DFT results

BeCdSSe (P3m1) / HSE06@PBE / calculated band-gap energy: 1.86 eV
ordered PtSi₀.₂₅Ge₀.₇₅ (Pm), (100) plane strained biaxially by +1%, remaining dimensions unchanged / r2SCAN meta-GGA / near-Fermi-level density of states (DOS, window half-width ≈ 0.2 eV): 0.234 states/eV per atom
BiSb (F-43m) / PET-OMat-S (machine-learned potential) / heat of formation: 0.26 eV per atom
VGaO₄ (Pmc2₁), (001) plane strained biaxially by -3% / PET-MAD-S 1.6 (machine-learned potential) / strain energy Es: 16.39 meV per atom / mean in-plane normal stress in the tension-positive convention: -7.950 GPa
In₂GeHfO₇ (Cm), (001) plane strained biaxially by -1.5% / DFT (PBEsol) / effective mass of electrons: 0.37 mₑ
Co₄LuB (P6/mmm), FM spin arrangement / r²SCAN+rVV10 / near-Fermi-level density of states (DOS, window half-width ≈ 0.4 eV): 0.870 states/eV per atom / spin polarization ratio near the Fermi energy: -61.39 % / largest atomic spin magnetic moment: 1.838 μB
Mg3SiSe (P3m1) / DFT-LDA / near-Fermi-level density of states (DOS, window half-width ≈ 0.2 eV): 0.089 states/eV per atom
ZnMg₂O₃ (P3̄m1), (0001) plane strained biaxially by +1% / PET-OMAD-S (machine-learned potential) / strain energy Es: 1.584 meV per atom / mean in-plane normal stress in the tension-positive convention: 2.218 GPa
Sn₄Ge₂Se₃Te₃ (P3m1), strained +4.5% in shear between [0001] and [112̄0] / DFT (PBEsol) / mean nearest-neighbor separation: 2.850 angstrom / shortest Te nearest-neighbour distance: 2.828 angstrom / maximum first-shell bond length around tellurium: 3.346 angstrom
GaBCO, sheet / DFT (PBEsol) (remark: doubtful) / valence band maximum below the vacuum level: 6.02 eV
BAl₂As₃ (P3m1) / DFT (PBEsol) / polycrystalline shear modulus in the Voigt-Reuss-Hill approximation: 46.91 GPa / VRH Young's modulus: 118.2 GPa / c11: 142.1 GPa / c12: 45.75 GPa / c13: 44.39 GPa
ordered Mg₀.₂₅Zn₀.₇₅S (P3m1), (0001) plane strained biaxially by +1.5% / DFT (PBEsol) (remark: without LO-TO splitting) / highest phonon wavenumber at q = 0 (without LO–TO splitting): 380 cm⁻¹
RuFe (Pm3̄m) / DFT (PBEsol) / bulk modulus K: 250 GPa
Cu₉CeMg₂ (P6₃/mmc), (112̄0) plane strained biaxially by -3% / MACE-MPA-0 (machine-learned potential) / strain energy Es: 13.93 meV per atom / mean in-plane normal stress in the tension-positive convention: -5.120 GPa
Fe₃MgSe₄ (P4̄m2), FM spin arrangement / r2SCAN meta-GGA / net magnetization: 1.30 μ_B/atom
ordered PbSi₁.₅Ge₀.₅C₂ (P3m1), (0001) plane strained biaxially by -0.75% / rev-vdW-DF2 / near-Fermi-level density of states (DOS, window half-width ≈ 0.2 eV): 0.151 states/eV per atom / strain energy Es: 1.899 meV per atom / mean in-plane normal stress in the tension-positive convention: -2.620 GPa
ordered ZnS₀.₇₅Se₀.₂₅ (Pm), +0.75% uniaxial deformation along [001] / DFT-LDA / effective mass of electrons: 0.16 mₑ
Al2PAs (Cm) / DFT (PBEsol) / relative energy E_rel (reference: Cc structure): 0.61 meV per atom
Pb₂SO₅ (C2/m), (001) plane strained biaxially by -1% / r2SCAN meta-GGA / volume per atom: 15.5 Å^3/atom; vs experiment: unstrained Pb2SO5 (C2/m): volume 15.61 Å³/atom (diffraction)
hexagonal-diamond Ge / DFT (PBEsol) / polycrystalline shear modulus in the Voigt-Reuss-Hill approximation: 46.15 GPa / VRH Young's modulus: 112.4 GPa / c11: 137.9 GPa / c12: 37.74 GPa / c13: 25.47 GPa / c33: 145.0 GPa; vs experiment: Ge (Fd-3m): shear modulus 55.3 GPa, Young's modulus 133 GPa (polycrystal, 298 K)
Pb₃CdO₄, sheet, strained +2.4% along both in-plane axes / GLLB-SC / calculated smallest valence-to-conduction band gap at the same k-point: 3.230 eV
Nb₂VHfSi₈ (Imm2) / MACE-MPA-0 (machine-learned potential) / bulk modulus K: 159 GPa
Sc3InN4 (Pm-3m), at 10 GPa / DFT-LDA / length of lattice vector a: 4.417 angstrom / crystal density: 5.891 g cm⁻³ / mean nearest-neighbor separation: 2.208 angstrom / shortest N nearest-neighbour distance: 2.208 angstrom / maximum first-shell bond length around nitrogen: 2.208 angstrom / volume change: -4.099 %
rutile (TiO₂), (110) plane strained biaxially by -3% / GW (G₀W₀@PBE) / calculated smallest valence-to-conduction band gap at the same k-point: 3.451 eV; vs experiment: unstrained TiO2 (rutile, P42/mnm): smallest direct gap 3.2 eV